Computed values

Within OFR2, In2MnCdF6 (Fm-3m) (on the lattice of In2MnZnF6) is found to have a largest spin moment on one atom of 4.482 μB.
Within DFT-LDA, tetragonal Mg2Mn2SeTe3 (P-4m2, tetragonal) (remark: not the ground state) is found to have a largest spin moment on one atom of 4.747 μB.
Within DFT (PBEsol), triclinic CuGeF6 (P-1, triclinic) ((001) plane strained biaxially by -1.5%, remaining dimensions unchanged) is found to have a largest spin moment on one atom of 0.749 μB, an energy relative to the unstrained cell of 1.006 meV/atom and a mean in-plane stress, positive in tension of -0.925 GPa.
CuV2O6 (P-1) (+0.5% uniaxial strain along [001]) was studied in HSEsol, where its largest spin moment on one atom equals 0.739 μB. Experimentally, CuV2O6 (P-1) has an ordered moment of 0.72 μB (for Cu, assuming one of two possible magnetic structures, extrapolated to 0 K, by neutron diffraction, on a powder).